| Compound | Space group | Theory | Atomic volume [Å^3/atom] | experiment |
|---|---|---|---|---|
| tetragonal SrMgF4 | P4/mmm | PBEsol | 12.9 | SrMgF4 (P21): volume 13.31 Å³/atom (298 K, diffraction) |